Li2Pt4BiAsO8 (P4mm) by r2SCAN -> mh* (harmonic average over directions) 0.590 m0
B2 FeCo (No. 221), P = 3 GPa by PBE -> density of states within about 0.2 eV of the Fermi energy 0.609 states/eV per atom, average Fermi velocity 4.422 10⁵ m/s, DOS spin polarization near EF -51.24 %, maximum local spin moment 2.907 μB; vs observed: FeCo (Pm-3m) at ambient pressure: ordered moment 2.9 μB (for Fe, ordered alloy, neutron diffraction and magnetometer)
Tl2TiF6 (P-3m1) by PET-MAD-S 1.6 (machine-learned potential) -> VRH shear modulus G 14.55 GPa, Young's modulus (Voigt–Reuss–Hill average) 38.30 GPa, single-crystal elastic constant C11 60.59 GPa, single-crystal elastic constant C12 29.20 GPa, single-crystal elastic constant C13 23.70 GPa, single-crystal elastic constant C33 44.15 GPa
Te (Pm-3m) by r2SCAN -> density 6.542 g/cm^3, average nearest-neighbor distance 3.188 Å, lattice constant a 3.188 Å, minimum Te–neighbor distance d_min 3.188 Å; vs observed: Te (hexagonal-rhombohedral, metallic, P3121): density 6.24 g/cm³
zinc chromite (ZnCr₂O₄) (No. 141) by PBEsol -> ΔEf -1.89 eV per atom; vs observed: ZnCr2O4 (Fd-3m): formation enthalpy -1539 kJ/mol (third-law analysis of published high-temperature equilibria)
Sn₂NiCo₂S₂ (No. 12), (001) plane strained biaxially by -2.25% by PBE -> magnetization M 0.13 μB/atom
ordered In₀.₅Ga₀.₅P₀.₅As₀.₅ (No. 115), (110) plane strained biaxially by -3.6% by HSE06@PBE -> computed band gap 0.98 eV
wurtzite AlAs (P63mc), -1.5% biaxial strain in the (0001) plane by GFN1-xTB (tight binding) -> volume 21.2 Å³/atom; vs observed: unstrained AlAs (F-43m): volume 22.67 Å³/atom (diffraction)
VTaO₅ (No. 31), (010) plane strained biaxially by -0.8% by r2SCAN+D3(BJ) -> E_strained − E_unstrained 1.957 meV per atom, ⟨σ∥⟩ (tension positive) -3.028 GPa
wurtzite ZnO (P63mc) by vdW-DF-C09 -> volume 11.8 Å³/atom; vs observed: volume 11.90 Å³/atom (298 K, diffraction)
ordered ZnSi₀.₂₅Ge₀.₇₅N₂ (No. 1), ε_[010] = +1.2%, uniaxial by r2SCAN+D3(BJ) -> computed direct gap Eg,dir 2.461 eV
GaMo₂C MAX phase (No. 194), (0001) plane strained biaxially by -1.2% by r2SCAN+rVV10 -> density of states within about 0.2 eV of the Fermi energy 0.527 states/eV per atom
H₄NF (No. 186), (0001) plane strained biaxially by -0.5% by LDA -> electron effective mass 0.62 m0
A15 AlMo₃, (001) plane strained biaxially by +1.2% by PBEsol -> density of states within about 0.2 eV of the Fermi energy 0.445 states/eV per atom, E_strained − E_unstrained 6.454 meV per atom, ⟨σ∥⟩ (tension positive) 5.835 GPa
Au3Cu3Sn2 (Amm2) by PET-OMat-S (machine-learned potential) -> ΔEf -0.02 eV per atom
AgHg₂F₃ (No. 164) by PBE -> density of states within about 0.2 eV of the Fermi energy 0.263 states/eV per atom